[r²SCAN] Ca2Mg3Zn4 in C2/m: atomic volume = 22.0 Å^3/atom
[r²SCAN+U] graftonite ferrous phosphate in P21/c: atomic volume = 11.7 Å^3/atom; vs experiment: volume 11.57 Å³/atom (diffraction)
[r²SCAN] Mg2TlIn in R-3m: atomic volume = 23.8 Å^3/atom
[r²SCAN+U+rVV10] CsAgMnCl4 in P21/m: atomic volume = 28.0 Å^3/atom
[r²SCAN+rVV10] Cd(SeH)Br in C2/m: atomic volume = 26.1 Å^3/atom
[r²SCAN+rVV10] Sn4OS3 in Pmn21: atomic volume = 24.9 Å^3/atom
[r²SCAN+U] Sr5Fe4MoO15 in C2/m: atomic volume = 11.9 Å^3/atom
[r²SCAN+rVV10] Tl2CdU2Se6 in C2/m: atomic volume = 30.6 Å^3/atom